Simulation summary

Within vdW-DF3-opt2, CsMnBr₃ [P6₃/mmc, No. 194] is found to have an elastic modulus C33 of 43.8 GPa, an elastic modulus C44 of 5.1 GPa and an elastic modulus C66 of 11.3 GPa. In experiments on CsMnBr3 (P63/mmc), the C33 is 39.3 GPa (single crystal, 298 K, ultrasonic phase comparison) and the C44 is 2.9 GPa (single crystal, 298 K, ultrasonic phase comparison).

Ni4B3 [Pnma] was studied in r2SCAN+D3, where its lattice parameter a equals 11.782 Å, its lattice constant b equals 2.968 Å and its c equals 6.483 Å. In the lab, it shows a = 11.954, b = 2.982, c = 6.568 Å (diffraction, on the paper's own axes).

Within r2SCAN+D4, Mg4Nb2O9 [P-3c1] is found to have a theoretical bandgap of 4.2 eV.

Within PBE+D3, Ni₂SiO₄ spinel (remark: D3 may have made this false) is found to have a theoretical bandgap of 1.3 eV.

Within rev-vdW-DF2, rock-salt CrN (remark: the same as without the splitting, since it is a metal in rev-vdW-DF2) is found to have a highest zone-center phonon frequency with LO-TO splitting of 544 1/cm.

PtCu₃ [Pm-3m, No. 221] was studied in SCAN, where its lattice parameter a equals 3.665 Å. Experiment gives it a = 3.682 Å (ordered Cu3Au type).

Within hybrid DFT (HSE06), SeO2 [P42/mbc] is found to have an enthalpy of formation of -0.6 eV/atom. As measured, it has a formation enthalpy of -230 kJ/mol (298 K).

long-period superstructure epsilon-Cu₃Sn was studied in RPBE, where its enthalpy of formation equals 0.0 eV/atom. Measurements on Cu3Sn (ε) find a formation enthalpy of -31 kJ/mol (298 K).

Within optB86b-vdW, Al₂SiO₄(OH)₂ [Pnma, No. 62] is found to have a rigidity modulus μ of the isotropic aggregate of 103 GPa, an E_iso of 253 GPa, an isotropic transverse contraction ratio of 0.229, an elastic modulus C11 of 330 GPa, an elastic modulus C12 of 77.7 GPa and an elastic modulus C13 of 121 GPa.

CuN3 [I41/a] was studied in hybrid DFT (HSE06) (remark: of the electrons alone, at long wavelengths), where its refraction index equals 1.74 and its birefringence δ equals 0.756.

CsTmZnTe₃ [Cmcm, No. 63] was studied in MS2, where its lattice parameter a equals 4.344 Å, its lattice constant b equals 17.126 Å and its c equals 11.481 Å. In experiments on CsTmZnTe3 (Cmcm), a = 4.347, b = 16.712, c = 11.516 Å (153 K, diffraction, on the paper's own axes).

sillenite-type Bi₁₂TiO₂₀ was studied in revPBE+D3, where its compression modulus equals 60 GPa.

W18O49 [P2/m] was studied in DFT (LDA), where its W spin moment equals 0.00 μ_B.

Cu3Au-type PdAu₃ was studied in LAK, where its cell volume per atom equals 18 Å^3/atom.

NaB₁₅ [Imma, No. 74] was studied in SCAN, where its lattice parameter a equals 5.822 Å, its lattice constant b equals 10.238 Å and its c equals 8.395 Å. Experiment gives NaB15 (Imma) a = 5.847, b = 10.298, c = 8.415 Å (diffraction, on the paper's own axes).

Within DFT (PBE), NaBaP₃O₉ [P2₁2₁2₁, No. 19] is found to have a cell volume per atom of 15 Å^3/atom. Experimentally, NaBaP3O9 (P212121) has a volume of 14.02 Å³/atom (diffraction).

KAg2SbS3 [P-1] was studied in vdW-DF3-opt2, where its cell volume per atom equals 24 Å^3/atom. When KAg2SbS3 (P-1) is measured, the volume is 24.70 Å³/atom (293 K, diffraction).

Within DFT (r2SCAN), β-LiGaO₂ is found to have a compression modulus of 98 GPa.

Within MS2, fcc Ca is found to have a magnetization M of 0.1 μB per atom.

Within DFT (r2SCAN), K₂Si₂O₅ [Cc, No. 9] is found to have a cohesive energy E_coh of 5.52 eV/atom.

Ba₂CuTeO₆ [C2/m, No. 12] was studied in PBEsol, harmonic, on the crystal relaxed again in that (remark: without LO-TO splitting), where its ω_max(Γ) equals 654 1/cm.

Within RPBE, 1:2 ordered perovskite Ba₃MgNb₂O₉ is found to have a theoretical minimum direct energy gap of 2.99 eV.

Within HSEsol, trirutile ZnTa₂O₆ is found to have an enthalpy of formation of -2.7 eV/atom.

NaCl-type RbH was studied in HSEsol, where its enthalpy of formation equals -0.2 eV/atom. Measurements on RbH (Fm-3m) find a formation enthalpy of -52.3 kJ/mol (single crystal, 298 K).